First-principles data

| Compound | Space group | Method | Result | experiment |
|---|---|---|---|---|
| Zn$_2$GeS$_4$ | I$\bar{4}$2m | r2SCAN+rVV10 | shear modulus G 28 GPa; Young's modulus 71 GPa | - |
| SrMg$_2$O$_3$ | Immm | r2SCAN0 | volume per atom 12 A^3/atom | - |
| Ba$_2$CdSe$_3$ | Pnma | r2SCAN+rVV10 | volume per atom 31 A^3/atom | volume = 30.79 Å³/atom (diffraction) |
| BaLa$_3$Se$_4$ | P6$_3$/mmc | r2SCAN+rVV10 | magnetic moment per atom 0.0 μ_B/atom | - |